ordered Mg<sub>0.5</sub>Cd<sub>0.5</sub>O [R-3m], (0001) in-plane biaxial strain of +2%, no out-of-plane cell relaxation by DFT-PBEsol -> calculated E<sub>g</sub> (direct) 1.649 eV
tetrafluorosilane [I-43m] by MGGAC -> calculated E<sub>g</sub> (direct) 10.05 eV
GaAlBP<sub>3</sub> [C222<sub>1</sub>] by hybrid DFT (HSE06) -> calculated E<sub>g</sub> (direct) 2.159 eV
WSSe [R3m], under biaxial strain of +0.5% in the (0001) plane by GFN1-xTB (tight binding) (remark: doubtful: it relaxed to a cell whose proportions differ from the given one's by over 8%) -> calculated E<sub>g</sub> (direct) 2.060 eV; vs expt.: WSSe (alloy, P63/mmc): optical gap 1.77 eV (1 layer, micro-photoluminescence peak)
ordered Cd<sub>0.2</sub>Zn<sub>0.8</sub>Se<sub>0.2</sub>Te<sub>0.8</sub> [R3m] by r²SCAN+SOC -> calculated E<sub>g</sub> (direct) 0.599 eV
C2HgN2S2 [C2/m] by DD-RSH-CAM -> calculated E<sub>g</sub> (direct) 4.901 eV
KSiO2H [Cmcm], on the lattice of KCO2H by evGW0@r²SCAN -> calculated E<sub>g</sub> (direct) 4.450 eV
strontium orthosilicate [I4/mmm], in the unit cell of Ca<sub>2</sub>SiO<sub>4</sub> by DFT (r2SCAN) -> calculated E<sub>g</sub> (direct) 4.997 eV
α-platinum(IV) oxide [P6<sub>3</sub>mc], under biaxial strain of -1% in the (0001) plane by B3LYP -> calculated E<sub>g</sub> (direct) 3.839 eV
ordered In<sub>0.5</sub>Al<sub>0.5</sub>Sb [R3m], +1.6% [11-20] uniaxial strain, lateral dimensions fixed by mBJ -> calculated E<sub>g</sub> (direct) 0.830 eV
2H-tin(IV) sulfide, shear strain of +1.2% between the [0001] and [11-20] directions by DD-r²SCANH -> calculated E<sub>g</sub> (direct) 2.995 eV; vs expt.: unstrained SnS2 (CdI2 type (C6), P-3m1): smallest direct gap 2.88 eV (direct transition, optical absorption)
SrCdS<sub>2</sub>O<sub>8</sub> [R-3], in the unit cell of SrMgS<sub>2</sub>O<sub>8</sub> by r²SCAN-L -> calculated E<sub>g</sub> (direct) 5.304 eV
ScInZnSe<sub>3</sub> [Cmcm] by TM -> calculated E<sub>g</sub> (direct) 1.189 eV
Cu2TiF6 [P-31m] by TASK -> calculated E<sub>g</sub> (direct) 0.964 eV
SbTeCl [C2/m], on the lattice of SbSeCl by HSE06+D3(BJ) (remark: doubtful: the gap is so narrow that the bands may be crossed or inverted) -> calculated E<sub>g</sub> (direct) 1.189 eV
ordered Cu<sub>2</sub>HgSi<sub>0.5</sub>Ge<sub>0.5</sub>S<sub>4</sub> [Pm], [100] axis strained uniaxially by +1% by hybrid DFT (HSE06) -> calculated E<sub>g</sub> (direct) 1.454 eV, strain energy E<sub>s</sub> 0.723 meV/atom, stress along the uniaxial loading direction (positive for tension) 1.165 GPa